At the r²SCAN level, LiNbO3-type LiTaO₃ (remark: doubtful: two programs disagree under PBEsol) shows an ε(0) of 37.5. As measured, it has a static permittivity of 43 (298 K).
According to PET-OMat-S (machine-learned potential), FeGa [Cmcm] (remark: not the ground state) has a volume per atom of 13.2 Å^3/atom. Experimentally, FeGa (R-3m) has a volume of 13.33 Å³/atom (diffraction).
According to PET-OMat-S (machine-learned potential), In₄GaAs₅ [#82] has a lowest zone-center optical phonon frequency (negative if imaginary) of 61.14 1/cm, a direction-averaged lattice contribution to the thermal conductivity at 300 K of 13.04 W/(m K), a lattice contribution to the thermal conductivity normal to the c axis at 300 K of 13.18 W/(m K), a lattice thermal conductivity in the c direction at 300 K of 12.77 W/(m K) and an isotropic average of the lattice thermal conductivity tensor at 300 K in the absence of isotopic disorder of 13.06 W/(m K).
At the LDA level, Y2Ni2Ga [Immm] (+1.5% biaxial strain in the (001) plane, other dimensions held) shows a DOS near E_F (about ±0.2 eV) of 0.688 states/eV per atom, a strain energy per atom of 6.238 meV/atom and an average in-plane normal stress (+ tensile, − compressive) of 3.731 GPa.